Calculated properties

tetragonal YHfNi [P4/nmm] | PET-OMat-S (machine-learned potential) | elastic stiffness c44 26.37 GPa | isotropic Poisson ratio (VRH) 0.326 | polycrystalline P-wave velocity 3.923 km/s | polycrystalline shear wave velocity 1.995 km/s | Debye temperature derived from elastic moduli 238.8 K
trigonal HfZr4TaN6 [P3m1] | PET-MAD-S 1.6 (machine-learned potential) | elastic stiffness c44 150.4 GPa | isotropic Poisson ratio (VRH) 0.200 | polycrystalline P-wave velocity 6.936 km/s | polycrystalline shear wave velocity 4.248 km/s | Debye temperature derived from elastic moduli 615.5 K
AuAlS2 [R-3m] | PET-OMAD-S (machine-learned potential) | elastic stiffness c44 9.68 GPa | isotropic Poisson ratio (VRH) 0.361 | polycrystalline P-wave velocity 4.348 km/s | polycrystalline shear wave velocity 2.030 km/s | Debye temperature derived from elastic moduli 255.2 K
KLiHgTe2 [I-4m2] | PET-OMAD-S (machine-learned potential) | elastic stiffness c44 3.15 GPa | isotropic Poisson ratio (VRH) 0.344 | polycrystalline P-wave velocity 2.303 km/s | polycrystalline shear wave velocity 1.123 km/s | Debye temperature derived from elastic moduli 121.1 K
Pb4CdSTe4 [R3m] | PET-OMAD-S (machine-learned potential) | elastic stiffness c44 26.47 GPa | isotropic Poisson ratio (VRH) 0.330 | polycrystalline P-wave velocity 2.870 km/s | polycrystalline shear wave velocity 1.446 km/s | Debye temperature derived from elastic moduli 154.6 K
tetragonal BaTi2P2 [I4/mmm] | PET-OMat-S (machine-learned potential) | elastic stiffness c44 40.13 GPa | isotropic Poisson ratio (VRH) 0.243 | polycrystalline P-wave velocity 4.894 km/s | polycrystalline shear wave velocity 2.850 km/s | Debye temperature derived from elastic moduli 334.2 K
tetragonal Pt3Ni2Au [P4/mmm] | SevenNet-0 (machine-learned potential) | elastic stiffness c44 41.99 GPa | isotropic Poisson ratio (VRH) 0.389 | polycrystalline P-wave velocity 3.929 km/s | polycrystalline shear wave velocity 1.675 km/s | Debye temperature derived from elastic moduli 230.4 K
hexagonal TaNiAl [P-6m2] | MACE-MPA-0 (machine-learned potential) | elastic stiffness c44 79.03 GPa | isotropic Poisson ratio (VRH) 0.330 | polycrystalline P-wave velocity 5.220 km/s | polycrystalline shear wave velocity 2.628 km/s | Debye temperature derived from elastic moduli 360.6 K
cubic PtAlPb [F-43m] | HSE06 hybrid DFT | elastic stiffness c44 21.25 GPa | isotropic Poisson ratio (VRH) 0.393 | polycrystalline P-wave velocity 3.515 km/s | polycrystalline shear wave velocity 1.474 km/s | Debye temperature derived from elastic moduli 179.9 K
trigonal BaBi2S6 [P-31m] | DFT (PBEsol) | elastic stiffness c44 11.45 GPa | max. Γ phonon freq. (computed cell) 289.7 cm^-1 | isotropic Poisson ratio (VRH) 0.404 | polycrystalline P-wave velocity 3.047 km/s | polycrystalline shear wave velocity 1.222 km/s | Debye temperature derived from elastic moduli 133.8 K
CdZn2Se2Te [P3m1] | DFT (PBEsol) | elastic stiffness c44 16.98 GPa | isotropic Poisson ratio (VRH) 0.333 | polycrystalline P-wave velocity 3.768 km/s | polycrystalline shear wave velocity 1.888 km/s | Debye temperature derived from elastic moduli 212.6 K
SrCuP [P-6m2] | PET-OMAD-S (machine-learned potential) | elastic stiffness c44 34.93 GPa | isotropic Poisson ratio (VRH) 0.211 | polycrystalline P-wave velocity 5.157 km/s | polycrystalline shear wave velocity 3.120 km/s | Debye temperature derived from elastic moduli 377.0 K
tetragonal Na2ScBO4 [I-4] | SevenNet-0 (machine-learned potential) | elastic stiffness c44 49.53 GPa | isotropic Poisson ratio (VRH) 0.318 | polycrystalline P-wave velocity 6.563 km/s | polycrystalline shear wave velocity 3.391 km/s | Debye temperature derived from elastic moduli 491.3 K
tetragonal Cd4ZnTe5 [I-4m2] | PET-OMat-S+D3(BJ) (machine-learned potential) | elastic stiffness c44 19.51 GPa | isotropic Poisson ratio (VRH) 0.349 | polycrystalline P-wave velocity 3.220 km/s | polycrystalline shear wave velocity 1.552 km/s | Debye temperature derived from elastic moduli 161.4 K
tetragonal Pb4GeTe5 [I4/mmm] | MACE-MPA-0 (machine-learned potential) | elastic stiffness c44 11.91 GPa | isotropic Poisson ratio (VRH) 0.272 | polycrystalline P-wave velocity 2.982 km/s | polycrystalline shear wave velocity 1.669 km/s | Debye temperature derived from elastic moduli 170.9 K
cubic RuPtCuAl [F-43m] | DFT (PBEsol) | elastic stiffness c44 135.5 GPa | direction-averaged Drude plasma frequency 5.156 eV | orientation-averaged ρλ product 7.211 10⁻¹⁶ Ω m² | isotropic Poisson ratio (VRH) 0.317 | polycrystalline P-wave velocity 5.360 km/s | polycrystalline shear wave velocity 2.776 km/s
trigonal SrPtSeO6 [P312] | MACE-MPA-0 (machine-learned potential) | elastic stiffness c44 31.60 GPa | isotropic Poisson ratio (VRH) 0.301 | polycrystalline P-wave velocity 5.046 km/s | polycrystalline shear wave velocity 2.691 km/s | Debye temperature derived from elastic moduli 372.2 K
MoPt4 [I4/m] | PET-OMat-S (machine-learned potential) | elastic stiffness c44 136.7 GPa | isotropic Poisson ratio (VRH) 0.328 | polycrystalline P-wave velocity 4.560 km/s | polycrystalline shear wave velocity 2.307 km/s | Debye temperature derived from elastic moduli 309.1 K
tetragonal Sc2As [P4/nmm] | MACE-MPA-0 (machine-learned potential) | elastic stiffness c44 46.01 GPa | isotropic Poisson ratio (VRH) 0.249 | polycrystalline P-wave velocity 5.769 km/s | polycrystalline shear wave velocity 3.334 km/s | Debye temperature derived from elastic moduli 406.8 K
ZnZrO3 [R3c] | rigid-ion Morse (force field) | elastic stiffness c44 111.5 GPa | isotropic Poisson ratio (VRH) 0.268 | polycrystalline P-wave velocity 7.280 km/s | polycrystalline shear wave velocity 4.097 km/s | Debye temperature derived from elastic moduli 600.6 K
tetragonal Y2CuZnSb2O2 [P-4m2] | MACE-MPA-0 (machine-learned potential) | elastic stiffness c44 17.75 GPa | isotropic Poisson ratio (VRH) 0.376 | polycrystalline P-wave velocity 4.113 km/s | polycrystalline shear wave velocity 1.835 km/s | Debye temperature derived from elastic moduli 228.7 K
hexagonal BaSb [P-6m2] | PET-OMAD-S (machine-learned potential) | elastic stiffness c44 16.78 GPa | isotropic Poisson ratio (VRH) 0.293 | polycrystalline P-wave velocity 3.001 km/s | polycrystalline shear wave velocity 1.623 km/s | Debye temperature derived from elastic moduli 155.9 K
tetragonal CsInSe2 [I-4m2] | MACE-MPA-0 (machine-learned potential) | elastic stiffness c44 12.58 GPa | isotropic Poisson ratio (VRH) 0.293 | polycrystalline P-wave velocity 2.823 km/s | polycrystalline shear wave velocity 1.526 km/s | Debye temperature derived from elastic moduli 155.5 K
hexagonal Sc4InC2S [P-6m2] | PET-MAD-S 1.6 (machine-learned potential) | elastic stiffness c44 56.89 GPa | isotropic Poisson ratio (VRH) 0.195 | polycrystalline P-wave velocity 6.399 km/s | polycrystalline shear wave velocity 3.939 km/s | Debye temperature derived from elastic moduli 503.6 K
trigonal YInW2O8 [P-3m1] | PET-OMat-S (machine-learned potential) | elastic stiffness c44 5.49 GPa | isotropic Poisson ratio (VRH) 0.338 | polycrystalline P-wave velocity 2.954 km/s | polycrystalline shear wave velocity 1.461 km/s | Debye temperature derived from elastic moduli 178.6 K
Sc2MgZn [P4/mmm] | PET-MAD-S 1.6 (machine-learned potential) | elastic stiffness c44 58.35 GPa | isotropic Poisson ratio (VRH) 0.251 | polycrystalline P-wave velocity 5.527 km/s | polycrystalline shear wave velocity 3.187 km/s | Debye temperature derived from elastic moduli 383.2 K
cubic ScZnIn [F-43m] | HSE06 hybrid DFT | elastic stiffness c44 51.62 GPa | isotropic Poisson ratio (VRH) 0.227 | polycrystalline P-wave velocity 4.805 km/s | polycrystalline shear wave velocity 2.857 km/s | Debye temperature derived from elastic moduli 338.4 K
cubic PdGa2F6 [Fm-3m] | DFT-LDA | elastic stiffness c44 5.61 GPa | isotropic Poisson ratio (VRH) 0.413 | polycrystalline P-wave velocity 3.092 km/s | polycrystalline shear wave velocity 1.188 km/s | Debye temperature derived from elastic moduli 169.0 K
hexagonal SrPt2Au3 [P6/mmm] | SevenNet-l3i5 (machine-learned potential) | elastic stiffness c44 45.57 GPa | isotropic Poisson ratio (VRH) 0.357 | polycrystalline P-wave velocity 3.517 km/s | polycrystalline shear wave velocity 1.658 km/s | Debye temperature derived from elastic moduli 201.5 K
cubic TaNb [Fd-3m] | DFT-LDA | elastic stiffness c44 49.23 GPa | isotropic Poisson ratio (VRH) 0.373 | polycrystalline P-wave velocity 4.662 km/s | polycrystalline shear wave velocity 2.097 km/s | Debye temperature derived from elastic moduli 271.9 K [expt.: TaNb (alloy, Im-3m): Debye temperature = 260 K (calorimetric, low-temperature specific heat)]
tetragonal MgWPt2 [P4/mmm] | PET-OMat-S (machine-learned potential) | elastic stiffness c44 101.8 GPa | isotropic Poisson ratio (VRH) 0.277 | polycrystalline P-wave velocity 4.271 km/s | polycrystalline shear wave velocity 2.370 km/s | Debye temperature derived from elastic moduli 313.6 K
tetragonal Hg2SnGeP4 [I-4] | MACE-MPA-0 (machine-learned potential) | elastic stiffness c44 26.40 GPa | isotropic Poisson ratio (VRH) 0.348 | polycrystalline P-wave velocity 3.966 km/s | polycrystalline shear wave velocity 1.913 km/s | Debye temperature derived from elastic moduli 220.7 K